DFT results

[MS2] Rh (rhodium): atomic volume = 13.6 A^3/atom; vs experiment: volume 13.75 Å³/atom (diffraction)